DFT results

| Formula | Symmetry | Method | Cell volume per atom [Å^3/atom] | lab value |
|---|---|---|---|---|
| BaAl2SnO6 | P4/mmm | SevenNet-0 (machine-learned potential) | 11.2 | - |
| Ca2ZrO4 | I4/mmm | r2SCAN meta-GGA | 14.4 | - |
| cubic Laves phase TaCr2 | - | rMS-RPBEl | 13.5 | TaCr2 (P63/mmc): volume 14.11 Å³/atom (diffraction) |
| CoGaAl | P42/mmc | MACE-MPA-0 (machine-learned potential) | 14.7 | - |